Calculated properties

[vdW-DF-C09] monoclinic PtNiS4 [P2/m] (remark: doubtful: it relaxed to a cell whose proportions differ from the given one's by over 8%): density of states N(E) averaged over approximately EF ± 0.2 eV = 0.401 states/eV per atom
[r²SCAN] SrZnF4 [I41/a]: volume = 14.4 Å3/atom [expt.: volume = 14.42 Å³/atom (diffraction)]